Simulation summary

Ga1 Li1 O6 Si2 (space group Aea2)
functional: r2SCAN
V/N: 13.0 Å^3/atom
experiment: Ga1 Li1 O6 Si2 (P21/c): volume = 10.08 Å³/atom (250 K, diffraction)

lithium aluminate (LiAlO2) (space group P6_3/mmc)
functional: r2SCAN
V/N: 8.2 Å^3/atom
experiment: LiAlO2 (P41212): volume = 10.43 Å³/atom (345 K, diffraction)

As1 Mn1 Na2 (space group P4/nmm)
functional: r2SCAN
V/N: 24.6 Å^3/atom

potassium sulfate (K2SO4) (space group Cmcm)
functional: PBE
V/N: 17.3 Å^3/atom
experiment: K2SO4 (Pnma): volume = 15.52 Å³/atom (296 K, diffraction)